{"compound": "YInN2", "space_group": "P3m1", "method": "r2SCAN", "remark": "doubtful", "mh* (harmonic average over directions) [m0]": 0.466}
{"compound": "PbZrS3", "space_group": "Pnma", "experiment": "volume 23.63 Å³/atom (diffraction)", "method": "PET-OMAD-S (machine-learned potential)", "volume per atom [Å3/atom]": 23}
{"compound": "NaTl-type LiGa", "experiment": "formation enthalpy -69 kJ/mol (by direct reaction calorimetry)", "method": "PBEsol+D3(BJ)", "E_form [eV atom⁻¹]": -0.4}
{"compound": "Mn3Fe2Ni5", "space_group": "P4/mmm", "system": "+0.75% biaxial strain in the (001) plane", "method": "MEAM (force field)", "volume per atom [Å3/atom]": 12}
{"compound": "In2GaAl2P5", "space_group": "R3m", "method": "GFN1-xTB (tight binding)", "volume per atom [Å3/atom]": 23}
{"compound": "Sb2SSeTe", "space_group": "R3m", "system": "+0.75% biaxial strain in the (0001) plane", "method": "GW (G0W0@PBE)", "calculated bandgap energy [eV]": 0.6}
{"compound": "In3GaAl2P6", "space_group": "P3m1", "method": "PET-OMat-S+D3(BJ) (machine-learned potential)", "lowest optical phonon frequency at Γ (imaginary shown as negative) [1/cm]": 37.54}
{"compound": "chalcopyrite AgInSe2", "system": "+1% (001) biaxial strain", "experiment": "unstrained AgInSe2 (chalcopyrite, I-42d): band gap 1.24 eV", "method": "LDA", "calculated bandgap energy [eV]": 0.0}
{"compound": "HgCdO2", "space_group": "R3m", "system": "using the HgZnO2 cell parameters", "method": "PBEsol", "lowest optical phonon frequency at Γ (imaginary shown as negative) [1/cm]": -67.58}
{"compound": "Ga4PAs3", "space_group": "R3m", "method": "LDA", "volume per atom [Å3/atom]": 22}
{"compound": "thortveitite-type In2Ge2O7", "system": "[100] axis strained uniaxially by +0.8%", "experiment": "unstrained In2Ge2O7 (C2/m): band gap 4.43 eV", "method": "HSE06@PBE", "calculated bandgap energy [eV]": 3.5}
{"compound": "SnGe2Si2", "space_group": "R3m", "system": "at p = 1 GPa", "method": "revTPSS", "calculated bandgap energy [eV]": 0.0}
{"compound": "BCT-ZnO", "system": "[100] axis strained uniaxially by -1.5%", "experiment": "unstrained ZnO (hexagonal): band gap 3.2 eV (300 K, direct)", "method": "MS2", "calculated bandgap energy [eV]": 0.7}
{"compound": "MnFeNi2", "space_group": "I-4m2", "method": "MEAM (force field)", "remark": "not the ground state", "volume per atom [Å3/atom]": 12}
{"compound": "Ti6AlSiC4", "space_group": "P-6m2", "method": "optB88-vdW", "volume per atom [Å3/atom]": 12}
{"compound": "ZnBiF6", "space_group": "R-3", "system": "[0001] axis strained uniaxially by -2.4%", "method": "PBEsol", "a-axis length [angstrom]": 5.681, "unit-cell parameter c [angstrom]": 14.00, "mass per unit volume [g/cm^3]": 4.943, "average nearest-neighbor distance ⟨dNN⟩ [angstrom]": 2.009, "shortest F nearest-neighbour distance [angstrom]": 1.989, "maximum distance from F to its first-shell neighbors [angstrom]": 2.149}